Calculated properties

α-cristobalite SiO2 (No. 92), V_O^{0} defect, calculated in a cell of 24 atoms / DFT (PBE) / calculated maximum gap around the Fermi energy 5.973 eV / calculated occupied-unoccupied gap 5.973 eV; vs measured: undoped SiO2 (phase not stated): band gap 9.0 eV (indirect)
hexagonal ZnSe, (0001) biaxial strain, ε∥ = +2% / HSE06@PBE / calculated maximum gap around the Fermi energy 2.117 eV / calculated occupied-unoccupied gap 2.117 eV; vs measured: unstrained ZnSe (wurtzite, P63mc): band gap 2.83 eV (300 K, direct)
spinel CdGa2O4, Cd_Ga^{0} defect, calculated in a cell of 28 atoms / DFT (PBEsol) / calculated maximum gap around the Fermi energy 1.304 eV / calculated occupied-unoccupied gap 0.000 eV; vs measured: undoped CdGa2O4 (Fd-3m): band gap 3.5 eV (powder, diffuse reflectance)
PbF2 (Fm-3m), Si substituting for Pb, 1 in 8 / hybrid DFT (HSE06) / calculated maximum gap around the Fermi energy 3.890 eV / calculated occupied-unoccupied gap 3.890 eV; vs measured: undoped PbF2 (cubic, Fm-3m): band gap 5.0 eV
NiSi3P4 (No. 121) / DFT (PBE) / calculated maximum gap around the Fermi energy 0.296 eV / calculated occupied-unoccupied gap 0.296 eV
Sb2SSeTe (No. 160), Cl_S defect, doped at 1 in 7, biaxially strained by -1.5% in the (0001) plane / DFT-LDA / calculated maximum gap around the Fermi energy 0.340 eV / calculated occupied-unoccupied gap 0.000 eV
Cu2InGaO4 (No. 164) / B3LYP / calculated maximum gap around the Fermi energy 2.379 eV / calculated occupied-unoccupied gap 2.379 eV
In3GaS6 (No. 146), In_i^{0} defect, calculated in a cell of 30 atoms / hybrid DFT (HSE06) / calculated maximum gap around the Fermi energy 0.842 eV / calculated occupied-unoccupied gap 0.000 eV
ScAl5N6 (No. 12), P_N defect (site 2 of 2), substitution level 1/18 / rSCAN / calculated maximum gap around the Fermi energy 2.636 eV / calculated occupied-unoccupied gap 2.636 eV
ZnSiN2 (Cm), Au substituting for Zn, under +3% of biaxial strain in the (11-20) plane (on the ordered crystal's own axes), 12.5% Au / DFT (PBE) (remark: doubtful: the moment doesn't fit the electron count, so bands are partly filled on this k-mesh) / calculated maximum gap around the Fermi energy 0.249 eV / calculated occupied-unoccupied gap 0.000 eV
BaSrTi2O6 (No. 99) / HSEsol / calculated maximum gap around the Fermi energy 3.259 eV / calculated occupied-unoccupied gap 3.259 eV; vs measured: Ba0.5Sr0.5TiO3 (alloy, Pm-3m): optical gap 3.96 eV (film)
Al4BAs4Sb (No. 1), Ge_Al defect (site 1 of 4), substitution level 1/12 / DFT (PBEsol) / calculated maximum gap around the Fermi energy 0.348 eV / calculated occupied-unoccupied gap 0.000 eV
Zr3Si3N8 (No. 146), O_i^{0} defect, calculated in a cell of 28 atoms / DFT-LDA / calculated maximum gap around the Fermi energy 2.503 eV / calculated occupied-unoccupied gap 2.503 eV
Mo2S3Se (No. 156) / optB86b-vdW / calculated maximum gap around the Fermi energy 0.680 eV / calculated occupied-unoccupied gap 0.680 eV; vs measured: Mo2S3Se (alloy, P63/mmc): optical gap 1.79 eV (1 layer, photoluminescence)
HfTiO4 (No. 7), H_i^{0} defect, calculated in a cell of 24 atoms / DFT (r2SCAN) / calculated maximum gap around the Fermi energy 2.962 eV / calculated occupied-unoccupied gap 0.522 eV; vs measured: HfTiO4 (orthorhombic, Pbcn): optical gap 3.42 eV (film, annealed, indirect allowed transition, XPS Hf:Ti 0.38:0.62, optical absorption)
WMoSe2Te2 (No. 156), Bi_Te defect (next to 3 W), substitution level 1/8 / DFT-LDA / calculated maximum gap around the Fermi energy 0.385 eV / calculated occupied-unoccupied gap 0.000 eV
Mg4ZnO5 (No. 71) / DFT (r2SCAN) / calculated maximum gap around the Fermi energy 4.043 eV / calculated occupied-unoccupied gap 4.043 eV
TaNbO5 (No. 26), O_i^{0} defect, calculated in a cell of 28 atoms / r2SCAN0 / calculated maximum gap around the Fermi energy 4.499 eV / calculated occupied-unoccupied gap 4.499 eV
GeSb2S2Te2, S_Te^{0} defect (next to 3 Sb) in a sheet, calculated in a cell of 28 atoms / PBE+D3(BJ) / calculated maximum gap around the Fermi energy 0.218 eV / calculated occupied-unoccupied gap 0.218 eV
rock-salt KCl (Fm-3m) / HSE06@PBE / calculated maximum gap around the Fermi energy 6.477 eV / calculated occupied-unoccupied gap 6.477 eV; vs measured: band gap 8.5 eV (NaCl type)
MgZnSn2O6 (No. 146) / DFT (PBEsol) / calculated maximum gap around the Fermi energy 1.970 eV / calculated occupied-unoccupied gap 1.970 eV
alpha-ScHO2 (Pnma), neutral Sc vacancy, 32-atom cell / hybrid DFT (HSE06) / calculated maximum gap around the Fermi energy 2.814 eV / calculated occupied-unoccupied gap 1.415 eV / total magnetization of the cell 1 μ_B / maximum site-projected spin moment 0.602 μ_B
GeSi4 (No. 8), Sn_Ge defect (site 2 of 2), substitution level 1/6 / HSE06@PBE / calculated maximum gap around the Fermi energy 1.017 eV / calculated occupied-unoccupied gap 1.017 eV; vs measured: Si0.8Ge0.2 (alloy, amorphous): optical gap 1.62 eV (film, hydrogenated (a-Si1-xGex:H), glow discharge)
CdZn2Se3 (No. 186), V_Cd^{0} defect, calculated in a cell of 48 atoms / DFT (r2SCAN) / calculated maximum gap around the Fermi energy 1.427 eV / calculated occupied-unoccupied gap 0.000 eV
LuTlPI, atomically thin sheet / WC / calculated maximum gap around the Fermi energy 2.045 eV / calculated occupied-unoccupied gap 2.045 eV
ZrSnS4 (No. 164) / rVV10 / calculated maximum gap around the Fermi energy 0.774 eV / calculated occupied-unoccupied gap 0.774 eV
zinc-blende GaN (No. 216) / PBE0@PBE / calculated maximum gap around the Fermi energy 3.671 eV / calculated occupied-unoccupied gap 3.671 eV; vs measured: band gap 3.28 eV (zincblende, 0 K)
HfSn3O8 (C2/m), F substituting for O (site 3 of 3), 1 in 16 / mBJ / calculated maximum gap around the Fermi energy 3.267 eV / calculated occupied-unoccupied gap 0.000 eV
Mg3H4O5 (No. 164), Bi_Mg defect (site 1 of 2), substitution level 1/12 / r2SCAN+D3(BJ) / calculated maximum gap around the Fermi energy 1.848 eV / calculated occupied-unoccupied gap 0.570 eV
InAl2P3 (No. 156) / DFT (PBEsol) / calculated maximum gap around the Fermi energy 1.163 eV / calculated occupied-unoccupied gap 1.163 eV
WMoTe4 (P-6m2) / hybrid DFT (HSE06) / calculated maximum gap around the Fermi energy 1.160 eV / calculated occupied-unoccupied gap 1.160 eV
SnGeO4 (No. 7) / RPBE / calculated maximum gap around the Fermi energy 2.829 eV / calculated occupied-unoccupied gap 2.829 eV